DFT results

When BaAg2SnS4 (space group I222) is calculated with HSE06, the theoretical direct gap Eg^dir is 1.94 eV and the theoretical Eg (with SOC) is 1.40 eV. Experiment gives BaAg2SnS4 (I222) a band gap of 1.77 eV (orthorhombic, single crystal).

When Pr2NBr2Cl (space group Ibam) is calculated with HSE06 (remark: 4f levels left out), the theoretical direct gap Eg^dir is 4.08 eV.

When SrCa3La2Sb2O12 (space group P1) is calculated with HSE06, the theoretical direct gap Eg^dir is 6.01 eV and the theoretical Eg (with SOC) is 5.77 eV.

We ran rev-vdW-DF2 on In2SeS (space group P3m1) and found that its theoretical direct gap Eg^dir is 1.11 eV.

When LiDyW2O8 (space group P2/c) is calculated with r²SCAN (remark: 4f levels left out), the theoretical direct gap Eg^dir is 4.15 eV.

We ran HSE06 on Sn5O6 (space group P2_1/c) and found that its theoretical direct gap Eg^dir is 2.28 eV and its theoretical Eg (with SOC) is 2.16 eV.

When Zn2Ge2AsP3 (space group C2) is calculated with HSE06, the theoretical direct gap Eg^dir is 1.94 eV.

We ran r²SCAN on enargite-type Cu3PS4 and found that its theoretical direct gap Eg^dir is 1.45 eV.

We ran HSE06 on Cu2ZnGeTe2S2 (space group P1) and found that its theoretical direct gap Eg^dir is 1.21 eV and its theoretical Eg (with SOC) is 1.08 eV.

We ran HSE06 on BaCu2Se3 (space group Cmcm) and found that its theoretical direct gap Eg^dir is 0.45 eV.

When Sr2FeTaO6 (space group P21/c) is calculated with HSE06, the theoretical direct gap Eg^dir is 3.68 eV. Measurements on Sr2FeTaO6 (alloy, Pnma) find a band gap of 2.08 eV (nanostructure, diffuse reflectance).

We ran HSE06+D3 on Bi2Ge2S5 (space group P-3m1) and found that its theoretical direct gap Eg^dir is 0.85 eV, its theoretical Eg (with SOC) is 0.46 eV, its crystallographic density Dx is 6.03 g/cc and its energy relative to competing phases is 87 meV per atom.

When Zn2TiO4 (space group P4322) is calculated with HSE06, the theoretical direct gap Eg^dir is 4.17 eV. In the lab, Zn2TiO4 (cubic inverse spinel, Fd-3m) shows an optical gap of 3.44 eV (direct Tauc plot, phase assigned within multiphase powder, diffuse reflectance Tauc plot).

We ran HSE06 on SrCuN (space group Pnma) and found that its theoretical direct gap Eg^dir is 1.15 eV and its theoretical Eg (with SOC) is 1.15 eV.

When Cu2MgO4 (space group I4_1/amd) is calculated with HSE06, the theoretical direct gap Eg^dir is 2.73 eV.

We ran HSE06 on BiOS (space group I4/mmm) and found that its theoretical direct gap Eg^dir is 1.75 eV and its theoretical Eg (with SOC) is 0.95 eV.

We ran HSE06 on Zr3WN6 (space group Ia-3) and found that its theoretical direct gap Eg^dir is 1.86 eV and its theoretical Eg (with SOC) is 1.83 eV.

When β-NaFeO2-type MgSiN2 is calculated with HSE06, the theoretical direct gap Eg^dir is 5.98 eV. In the lab, MgSiN2 (Pna21) shows a smallest direct gap of 6.35 eV (film, optical transmittance).

When pyrite-type ZnSe2 (space group Pa-3) is calculated with r²SCAN+rVV10, the theoretical direct gap Eg^dir is 1.25 eV.

We ran r²SCAN on In2TeS2 (space group I4_1md) and found that its theoretical direct gap Eg^dir is 2.05 eV.

When NaBiO2 (space group C2/c) is calculated with HSE06, the theoretical direct gap Eg^dir is 2.00 eV.

When AgCuS (space group Cmcm) is calculated with HSE06, the theoretical direct gap Eg^dir is 1.02 eV and the theoretical Eg (with SOC) is 1.03 eV. When AgCuS (room-temperature orthorhombic (beta), Cmc21) is measured, the band gap is 0.9 eV (optical diffuse reflectance).

We ran HSE06 on TaSbO4 (space group P-1) and found that its theoretical direct gap Eg^dir is 3.77 eV and its theoretical Eg (with SOC) is 3.67 eV. When TaSbO4 (phase not stated) is measured, the band gap is 3.7 eV (powder). When TaSbO4 (Pna21) is measured, the band gap is 3.7 eV (powder, diffuse reflectance).

We ran HSE06 on Ca4Al6O13 (space group I-43m) and found that its theoretical direct gap Eg^dir is 5.58 eV.